Calculated properties

Formula & Space group & Case & Method & Remark & Result & experiment \\
\hline
monoclinic SrLa₇Cu₄Sn₄O₂₄ & Pm & neutral vacant O site, O-rich chemical potentials & DFT-r2SCAN & - & defect formation energy 2.0 eV & - \\
monoclinic HfTe₄ & P2₁/m & - & DFT-HSE06 & - & calculated Eg (direct) 0.74 eV & - \\
orthorhombic Er₅Sc₂Pd₂Te₂ & Imm2 & (010) surface & DFT-r2SCAN & - & surface energy σ 0.9 J/m² & - \\
orthorhombic K₃InP₂ & Ibam & (010) surface & DFT-r2SCAN & - & surface energy σ 0.2 J/m² & - \\
orthorhombic Ti₄MoCo & Cmmm & - & DFT-r2SCAN & - & max. atomic moment 1.27 μB; saturation magnetic polarisation Js 0.40 T; magnitude of the spin polarisation of the Fermi-level density of states 12 %; ferromagnetic stabilization energy relative to the lowest competing magnetic order 39 meV per magnetic atom & - \\
Ga2SiTe & I-42d & interstitial I & r²SCAN+rVV10 & - & V(host + one I atom) − V(host) 38.0 Å3; ΔM_tot of the cell on adding one I atom 0.94 μB & - \\
orthorhombic Ti₃Nb₁₃ & Amm2 & - & DFT-r2SCAN & - & calculated energy band gap 0.0 eV & - \\
orthorhombic Ir₆ZnGa₅ & Immm & - & DFT-r2SCAN & - & elongation of the equilibrium morphology 1.01; flatness of the Wulff construction 1.01; average surface energy of the equilibrium crystal shape 1.597 J/m²; energy of formation of a 5 nm nanocrystal -0.270 eV/atom; sphericity Ψ of the equilibrium particle shape 0.91 & - \\
monoclinic Sc₂GeO₅ & C2/c & - & DFT-r2SCAN & - & formation energy -3.1 eV/atom & - \\
cubic BaSnO3 & Pm-3m & (211) surface & the study of adsorption in HSE06 (starting from r²SCAN's structures) & - & ΔE_H* (HSE06) -0.67 eV & - \\
FeTi16Sn3O40 & P1 & - & HSEsol & - & formation energy -2.9 eV/atom & - \\
orthorhombic InGaN₂ & Pna2₁ & - & DD-r²SCANH with spin-orbit coupling & - & calculated energy band gap 1.9 eV & In0.5Ga0.5N (alloy, wurtzite, P63mc): band gap = 1.75 eV (film, 295 K, optical absorption) \\
tetragonal In₃AlP₄ & I4̄2m & - & a search for surface states (r²SCAN+rVV10) & may differ on a face or cut of like energy & surface band gap (semilocal DFT) 1.47 eV & - \\
TlSr16Sc15O40 & Cm & - & DFT-r2SCAN & - & formation energy -3.3 eV/atom & - \\
rhombohedral Ba₂Ca₂Al₁₅ & R3̄m & (011̄2) surface & DFT-PBEsol & - & work function Φ 3.4 eV & - \\
tetragonal Hf₂NbGe₂ & P4/mbm & (221) surface & DFT-r2SCAN & - & surface energy σ 2.0 J/m² & - \\